| compound | symmetry | method | volume [Å³ per atom] | measured |
|---|---|---|---|---|
| Ca2CuH5 | I4mm | r2SCAN meta-GGA | 11 | - |
| SnRhMg2 | F-43m | GGA-PBEsol | 17 | - |
| thiogallate-type Al2CdS4 | - | HSE06 hybrid DFT | 23 | volume 22.82 Å³/atom (diffraction) |
| ZnSe2O5 | Pbcn | r2SCAN meta-GGA | 13 | - |
| NiLiF6 | R-3 | r2SCAN+U | 10 | - |
| CsAsF4 | Cc | r2SCAN meta-GGA | 20 | CsAsF4 (P21): volume 21.10 Å³/atom (diffraction) |
| KBaHg2Sn2 | P-6m2 | r2SCAN meta-GGA | 31 | - |
| OsTc2WHf2 | P4/mmm | r2SCAN meta-GGA | 16 | - |